First-principles data

With r²SCAN, we obtain for SmAgIn2 (P4/mmm) (remark: 4f moments left out) a magnetization M of 0.00 μ_B/atom.

With derived from HSE06+D3, and from the Bethe-Salpeter equation (on r²SCAN's bands, from G0W0's gap), with any spin-orbit correction, we obtain for (CH9N6)(C2H3O2N6) (P-1) an excitation energy of the lowest optically active exciton, including any spin-orbit correction of 4.96 eV.

Calculations on Sc2ZrO5 (scandium zirconium oxide) (Cmc21) (temperature: 300, mass of: Zr, mass: 47.9) with Boltzmann equation in the hybrid HSE06, with Zr's mass set to 47.9 yield a ⟨κ_l⟩ (300 K, BTE, HSE06, one element assigned a different mass) of 14.02 W/m·K, a largest principal value of the HSE06 BTE lattice thermal conductivity tensor at 300 K after mass substitution on one element of 15.79 W/m·K, a lattice thermal conductivity along the least conductive direction at 300 K (BTE, HSE06, atomic mass of one element changed) of 12.40 W/m·K, a ratio of maximum to minimum directional lattice thermal conductivity at 300 K from the Boltzmann transport equation with HSE06 and a modified atomic mass for one element of 1.27, an average isotopically pure lattice thermal conductivity at 300 K (BTE, HSE06, atomic mass of one element changed) of 14.05 W/m·K and a mean frequency-normalised phonon broadening at 300 K from HSE06 Boltzmann transport with one element's atomic mass artificially changed of 1.55 %.

With Ziman's formula (on r²SCAN's electron-phonon coupling, with PBEsol's spin-orbit correction), we obtain for Y2SiTe (R-3m) a d ln ρ_e-ph/dT at T = 300 K (r2SCAN, SOC-corrected where applicable) of 0.381 % per K.

Calculations on Tb2H4Se (R-3m) with r²SCAN (remark: 4f moments left out) yield a magnetization M of 0.00 μ_B/atom.

With Boltzmann equation in r²SCAN+U, we obtain for SrMgCr(PO4)2 (P-1) a relative contribution of phonon coherences to the lattice thermal conductivity at 300 K (BTE, r2SCAN+U) of 22.92 % and a mean phonon Γ/ω at 300 K (r2SCAN+U BTE) of 3.51 %.

Calculations on Ca3Zn4Ge4 (Immm) with r²SCAN, for the best-conducting or the mean polarisation (remark: above a zero of ε1 at 0.67 eV that is too damped to count) yield an E_pl of the lowest plasmon mode (best-conducting or average polarization) of 14.56 eV.

With r²SCAN, we obtain for CaV2O6 (calcium metavanadate) (C2/m) a formation enthalpy of -2.82 eV per atom. In the lab, CaV2O6 (C2/m) shows a formation enthalpy of -2330 kJ/mol (298 K).

Calculations on pyrochlore lutetium digermanate with r²SCAN yield a r2SCAN phonon thermal conductivity in the a direction at 300 K from Boltzmann transport theory of 4.51 W/m·K, a κ_lat,b (300 K, BTE, r2SCAN) of 4.51 W/m·K, a lattice thermal conductivity along the c axis at 300 K (BTE, r2SCAN) of 4.51 W/m·K, a mean free path above which phonons carry half of the heat at 300 K (Boltzmann transport, r²SCAN) of 35.4 nm, a direction-averaged phonon thermal conductivity of the isotopically pure crystal at 300 K from the Boltzmann transport equation with r2SCAN of 4.55 W/m·K and a relative weight of four-phonon processes in the scattering of heat-conducting phonons at 300 K (r2SCAN Boltzmann transport) of 12.0 %.

With r²SCAN+U+rVV10, we obtain for SrMnCl4 (strontium manganese chloride) (P2/c) a ρ_calc of 3.13 g cm⁻³ and an energy relative to competing phases of 26 meV per atom.

With r²SCAN+rVV10, we obtain for ZrSnTe4 (zirconium tin telluride) (Cmc21) a calculated band-gap energy of 0.34 eV.

With HSE06, we obtain for LiCaSb (lithium calcium antimonide) (Pnma) a κ_ph(300 K) along a from HSE06 Boltzmann transport calculations of 4.06 W/m·K, a lattice thermal conductivity κ_b at 300 K from HSE06 BTE calculations of 4.24 W/m·K, a c-axis lattice thermal conductivity at 300 K from the Boltzmann transport equation with HSE06 of 2.77 W/m·K, a phonon MFP at 50% of cumulative κ_L at 300 K from the HSE06 Boltzmann transport equation of 29.0 nm, an average lattice thermal conductivity without isotope scattering at 300 K from the Boltzmann transport equation using HSE06 of 3.74 W/m·K and a relative weight of the four-phonon channel in the scattering of phonons that carry heat, from HSE06-based Boltzmann transport at 300 K of 9.0 %.

Calculations on Ti3TaN (titanium tantalum nitride) (Pm) with r²SCAN yield a magnetization M of 0.00 μ_B/atom.

Calculations on the (011) surface of GaAsO4 (gallium orthoarsenate) (C2221) with r²SCAN yield an ionization potential of 8.25 eV.

With r²SCAN, we obtain for KBa12Ag5 (Immm) (remark: the magnetic order is undecided) a magnetization M of 0.07 μ_B/atom.

With r²SCAN+rVV10, we obtain for Hg8Bi intermetallic (P-1) a magnetization M of 0.00 μ_B/atom.

With r²SCAN+rVV10, we obtain for Cd5TeS4 (I-4m2) a ρ_calc of 5.08 g cm⁻³, an energy relative to competing phases of 23 meV per atom and an energy of cohesion of 2.85 eV per atom.

Calculations on orthorhombic germanium(IV) sulfide with r²SCAN with the gap of HSE06, with independent particles yield a film k at 633 nm of 0.00 and a film refractive index at 633 nm of 2.36.

With r²SCAN+U with independent particles and r²SCAN+U's gap, where absorption reaches 1 per μm, we obtain for GeVO4 (I41md) (remark: by direct transitions alone, 0.30 eV above the indirect gap) a threshold energy hν for an absorption coefficient of 1 per micron of 1.79 eV.

Calculations on NaB3H8 (Pmmn) with HSE06 yield a calculated band-gap energy of 6.12 eV.

Calculations on Hf3C2As (P63/mmc) (wavelength: 550, thickness: 10) with r²SCAN yield a smallest principal plasma frequency ħω_p of 2.13 eV, a middle principal plasma frequency normalised by the highest of 1, an optical reflectivity at a wavelength of 550 nm of 58 %, a plasmonic figure of merit −ε′/ε″ at 550 nm of 0.14, a CIE L* of 79 and a redness (a*) of -5.

With r²SCAN with independent particles and HSE06's gap, we obtain for Ca2Hf3O8 (calcium hafnium oxide) (C2/m) (gap: HSE06, wavelength: 589, thickness: 500) a polarization anisotropy of the absorption onset of 0.04 eV, an α at λ = 589 nm of 0.00 per μm, a theoretical maximum solar cell efficiency for a film 500 nm thick of 0.0 %, a high-frequency dielectric constant ε_∞ in the independent-particle approximation of 3.53 and a ν_d of 46.6.

Calculations on the (010) surface of Ba4BiInO8 (barium bismuth indium oxide) (Cmmm) with r²SCAN yield a surface energy per unit area of 0.62 J m⁻².

With r²SCANh, we obtain for MgCd2S3 (Cmc21) a calculated minimum vertical gap between the valence and conduction bands of 3.01 eV, a bandgap calculated with spin–orbit coupling (SOC) of 2.99 eV, a ρ_calc of 3.93 g cm⁻³ and an energy relative to competing phases of 8 meV per atom.

With vdW-DF3-opt2, we obtain for CaSb2Te4 (R-3m) a ρ_calc of 5.78 g cm⁻³ and an energy relative to competing phases of 37 meV per atom.

With r²SCAN+U, we obtain for olivine magnesium orthogermanate a BTE-calculated LTC along the a axis at 300 K using r2SCAN+U of 5.31 W/m·K, a r2SCAN+U phonon thermal conductivity in the b direction at 300 K from the Boltzmann transport equation of 9.03 W/m·K, a lattice thermal conductivity along the c axis at 300 K (BTE, r2SCAN+U) of 9.83 W/m·K, a r2SCAN+U Boltzmann-transport lattice thermal conductivity κ_l along the highest-κ direction at 300 K of 9.83 W/m·K, a mean free path at which the normalized cumulative κ_ph reaches 0.5 at 300 K in r²SCAN+U BTE calculations of 34.3 nm and a κ_l,avg (300 K, isotopically pure, BTE, r²SCAN+U) of 8.28 W/m·K.

Calculations on Tb2Ni2In (Cmmm) with linear response in r²SCAN yield a λ_ep (r2SCAN, with any SOC correction) of 0.31.

Calculations on hexagonal pentatitanium trisilicide with r²SCAN yield a r2SCAN resistivity of a square wire of width 8 nm at 300 K, including any spin-orbit correction of 38.5 μΩ-cm, a Drude momentum relaxation time of electrons at 300 K in r2SCAN, with any spin-orbit coupling correction included of 16.2 fs, a r2SCAN Ziman electron-phonon resistivity at 77 K, SOC-corrected where applicable of 4.91 μΩ-cm, a plasma energy ħω_p calculated with r2SCAN, including any SOC shift of 2.56 eV, a temperature coefficient of resistivity (TCR) due to electron-phonon scattering at 300 K of 0.392 % per K and a ratio of worst-direction to best-direction resistivity in r2SCAN, after any SOC correction of 2.08.

With r²SCAN, we obtain for Hf2CuGa3 (Cm) a formation enthalpy of -0.49 eV per atom.

With Boltzmann equation in r²SCAN, we obtain for Al2SeO6 (Pnnm) a relative coherence contribution to the lattice thermal conductivity at 300 K (BTE, r2SCAN) of 1.48 %, a κ_L anisotropy (max/min) at 300 K from the r²SCAN phonon BTE of 1.33, a r2SCAN BTE phonon thermal conductivity κ_ph in the direction of poorest heat conduction at 300 K of 22.66 W/m·K, a mean ratio of phonon line width to phonon frequency at 300 K (DFT-BTE, r2SCAN) of 0.75 % and a lattice thermal conductivity (κ_xx + κ_yy + κ_zz)/3 at 300 K in r2SCAN of 27.08 W/m·K.

Calculations on K2BaCdP2 (potassium barium cadmium phosphide) (Pmc21) with HSE06 yield a calculated minimum vertical gap between the valence and conduction bands of 1.11 eV.

With r²SCAN, we obtain for Tb4FeGa12 intermetallic (Im-3m) a volume of 18.4 Å³/atom. In experiments on Tb4FeGa12 (Im-3m), the volume is 18.45 Å³/atom (298 K, diffraction).